{"formula": "β-magnesium molybdate", "sg": "C2/m, #12", "case": "Cu on the Mo site (site 1 of 2), site fraction 1/4", "xc": "DFT (PBEsol)", "remark": "doubtful: two programs disagree under PBEsol", "highest spin magnetic moment among all atomic sites [μB]": 0.773}
{"formula": "orthorhombic Ni₂AlSi₃", "sg": "C222₁, #20", "xc": "r2SCAN meta-GGA", "volume per atom [Å^3/atom]": 13}
{"formula": "triclinic ordered Hf₀.₂₅Zr₀.₇₅Se₂", "sg": "P1, #1", "xc": "HSE06 hybrid DFT", "calculated energy band gap [eV]": 1.3}
{"formula": "trigonal TlGeSbBr₆", "sg": "P312, #149", "case": "neutral Cu interstitial, 27-atom host supercell", "xc": "HSE06 hybrid DFT", "calculated maximum gap around the Fermi energy [eV]": 1.980, "calculated ε(lowest unoccupied) − ε(highest occupied) [eV]": 0.000, "total spin magnetic moment of the cell [μB]": 1, "highest spin magnetic moment among all atomic sites [μB]": 0.163}
{"formula": "In2Ga4Te3S3", "sg": "Cm", "xc": "r²SCAN+D3(BJ)", "volume per atom [Å^3/atom]": 27}
{"formula": "orthorhombic Rh₃P₂", "sg": "C222, #21", "xc": "r²SCAN+D3(BJ)", "mean density of states in a window of roughly ±0.4 eV centred on E_F [states/eV per atom]": 0.488}
{"formula": "hexagonal ordered W₀.₅Mo₀.₅Te₂", "sg": "P6̄m2, #187", "case": "Se on the Te site (next to 3 Mo), site fraction 1/16", "xc": "rev-vdW-DF2", "substitution energy E_sub [eV]": -0.6}
{"formula": "orthorhombic TiPdP", "sg": "Pnma, #62", "case": "(001) slab, d_slab = 10.9 Å", "xc": "HSE06 hybrid DFT", "E_vac − E_F [eV]": 3.8}
{"formula": "orthorhombic Fe₁₄CoSi", "sg": "Cmmm, #65", "xc": "r2SCAN meta-GGA", "lattice parameter along the a axis [angstrom]": 5.740, "cell parameter along the b axis [angstrom]": 8.030, "cell length c [angstrom]": 8.039}
{"formula": "tetragonal Pb₄SnSeTe₄", "sg": "I4mm, #107", "case": "(110) slab, d_slab = 12.7 Å", "xc": "DFT (PBEsol)", "conduction band minimum below the vacuum level [eV]": 3.7}
{"formula": "monoclinic Nb₂WSeS₅", "sg": "Cm, #8", "xc": "HSE06+D3(BJ)", "remark": "doubtful: it includes the strain energy of another functional's geometry", "E_mix (ref. Nb₂WSe₆ and Nb₂WS₆, both C2/m) [meV/atom]": 4.602}
{"formula": "Au2GeBi2", "sg": "P-1", "xc": "r2SCAN meta-GGA", "mean density of states in a window of roughly ±0.2 eV centred on E_F [states/eV per atom]": 0.392}
{"formula": "BaVSn2F8", "sg": "P-1", "xc": "DFT (PBEsol)", "volume per atom [Å^3/atom]": 16}
{"formula": "HfZrCSb", "sg": "P-3m1", "case": "(11-20) surface, 5.1 Å film", "xc": "HSE06 hybrid DFT", "mean density of states in a window of roughly ±0.2 eV centred on E_F [states/eV per atom]": 0.352}
{"formula": "tetragonal Mg₂HgZnS₄", "sg": "I4̄2m, #121", "case": "(100) slab, d_slab = 5.7 Å", "xc": "HSE06 hybrid DFT", "calculated E_g (direct) [eV]": 3.026}
{"formula": "monoclinic Zn₆S₂Se₃Te", "sg": "Cm, #8", "case": "P on the Se site (site 2 of 3), site fraction 1/9", "xc": "r²SCAN+D3(BJ)", "substitution energy E_sub [eV]": 1.9}
{"formula": "TaAu₅", "case": "thin film exposing the (101̄0) face, film thickness ca. 13 Å, Miller–Bravais indices {11-20} in the hexagonal parent, Pd substitution at the outermost Au positions", "xc": "HSE06 hybrid DFT", "mean density of states in a window of roughly ±0.2 eV centred on E_F [states/eV per atom]": 0.334}
{"formula": "monoclinic MgH₄O₂Br₂", "sg": "C2/m, #12", "case": "neutral O interstitial, 27-atom cell, μ_i = μ_i(pure element)", "xc": "N12", "defect formation energy [eV]": 0.7}
{"formula": "Pd4SeS7", "sg": "P3m1", "xc": "r²SCAN+D3(BJ)", "formation enthalpy [eV/atom]": -0.3}
{"formula": "tetragonal Ta₂Co", "sg": "I4/mcm, #140", "case": "Al on the Co site, site fraction 1/8", "xc": "HSE06 hybrid DFT", "remark": "doubtful: the average over energy may be far from the value at the Fermi level itself, and can even change the other way", "mean density of states in a window of roughly ±0.4 eV centred on E_F [states/eV per atom]": 0.667}
{"formula": "TlSe-type In₀.₅Ga₀.₅Te", "case": "(100) slab, d_slab = 4.1 Å", "xc": "r²SCAN+rVV10", "surface energy per unit area [J/m²]": 0.3}
{"formula": "Li2BaCaP2", "sg": "P-3m1", "case": "(11-20) surface, 11.0 Å film", "xc": "r2SCAN meta-GGA", "calculated E_g (direct) [eV]": 1.422}
{"formula": "cobaltite (cobalt sulfarsenide)", "case": "(010) slab, d_slab = 5.5 Å", "xc": "mTASK", "conduction band minimum below the vacuum level [eV]": 4.3}
{"formula": "rhombohedral PdAu₁₂In₆", "sg": "R3̄, #148", "case": "(0001) slab, d_slab = 8.0 Å", "xc": "optB88-vdW", "remark": "doubtful", "mean density of states in a window of roughly ±0.2 eV centred on E_F [states/eV per atom]": 0.278}
{"formula": "β-CaB₂H₈", "sg": "P4₂/m, #84", "lab value": "a = 6.88, c = 4.32 Å (powder, synchrotron X-ray diffraction)", "xc": "r2SCAN meta-GGA", "lattice parameter along the a axis [angstrom]": 6.655, "cell length c [angstrom]": 4.374}
{"formula": "YGa3", "sg": "R-3m", "xc": "r2SCAN meta-GGA", "formation enthalpy [eV/atom]": -0.6}
{"formula": "monoclinic Ca₅As₄P₄", "sg": "C2/m, #12", "case": "neutral Li interstitial, 26-atom cell, μ_i = μ_i(pure element)", "xc": "HSE06 hybrid DFT", "remark": "doubtful: it includes the strain energy of another functional's geometry", "defect formation energy [eV]": 0.7}
{"formula": "CsRbPdS2", "sg": "Imm2", "xc": "mTASK", "calculated energy band gap [eV]": 1.8}
{"formula": "monoclinic Ti₅V₃C₄", "sg": "Cm, #8", "case": "neutral C monovacancy (site 1 of 4), 36-atom cell, μ_i = μ_i(pure element)", "xc": "HSE06 hybrid DFT", "remark": "doubtful: it includes the strain energy of another functional's geometry", "defect formation energy [eV]": 2.9}
{"formula": "rhombohedral TiVO₃", "sg": "R3c, #161", "xc": "AM05", "remark": "not the ground state", "net spin moment [Bohr magnetons per atom]": 0.5}
{"formula": "orthorhombic Ag₂Se (silver selenide)", "sg": "Pnma, #62", "case": "(010) slab, d_slab = 7.2 Å", "xc": "HISS+SOC", "remark": "doubtful: it includes the strain energy of another functional's geometry", "surface energy per unit area [J/m²]": 0.3}
{"formula": "tetragonal Au₁₂AgZn₃", "sg": "P4/mmm, #123", "case": "neutral antisite Zn on the Au sublattice (site 5 of 5), 32-atom cell, μ_i = μ_i(pure element)", "xc": "MACE-MPA-0 (machine-learned potential)", "defect formation energy [eV]": -0.2}